Benchmark for åkermanite (Ca2MgSi2O7)

### Formation energy
| source | value | notes |
|---|---|---|
| BLYP | -3.098 eV/atom | calculated |
| TM | -3.067 eV/atom | calculated |
| optB86b-vdW | -3.129 eV/atom | calculated |
| LDA | -3.428 eV/atom | calculated |
| r2SCAN | -3.221 eV/atom | calculated |
| HSE06 | -3.075 eV/atom | calculated |
| r²SCANh | -3.242 eV/atom | calculated |
| RPBE | -2.806 eV/atom | calculated |
| vdW-DF2 | -3.249 eV/atom | calculated |
| revTPSS | -3.015 eV/atom | calculated |
| PBE0 | -3.088 eV/atom | calculated |
| PBEsol | -3.061 eV/atom | calculated |
| BEEF-vdW | -3.017 eV/atom | calculated |
| vdW-DF-cx | -3.074 eV/atom | calculated |
| lab | -3877.2 kJ/mol, or -3.3487 eV/atom | formation enthalpy, akermanite, 298 K |
| lab | -3876.9 kJ/mol, or -3.3484 eV/atom | formation enthalpy, 298 K |
| lab | -3875.2 kJ/mol, or -3.347 eV/atom | formation enthalpy, 298 K |

### Density
| source | value | notes |
|---|---|---|
| r²SCAN+rVV10 | 3 g/cm³ | calculated |
| PBEsol | 2.969 g/cm³ | calculated |
| HSE06 | 2.95 g/cm³ | calculated |
| r2SCAN | 2.97 g/cm³ | calculated |
| lab | 2.94 g/cm³ | akermanite, from specific gravity |

### Lattice constant a
| source | value | notes |
|---|---|---|
| r2SCAN | 7.821 Å | calculated |
| vdW-DF-cx | 7.831 Å | calculated |
| r²SCAN0 | 7.788 Å | calculated |
| PBE0 | 7.833 Å | calculated |
| PBEsol | 7.817 Å | calculated |
| HSE06 | 7.834 Å | calculated |
| MS2 | 7.819 Å | calculated |
| rev-vdW-DF2 | 7.842 Å | calculated |
| PBE | 7.899 Å | calculated |
| BLYP | 7.951 Å | calculated |
| r²SCAN+D4 | 7.799 Å | calculated |
| SCAN | 7.799 Å | calculated |
| LDA | 7.72 Å | calculated |
| revTPSS | 7.855 Å | calculated |
| lab | 7.835 Å | akermanite |
| lab | 7.84 Å | åkermanite |
| lab | 7.843 Å | melilite, 298 K, X-ray diffraction |
| lab | 7.839 Å | 348 K, diffraction |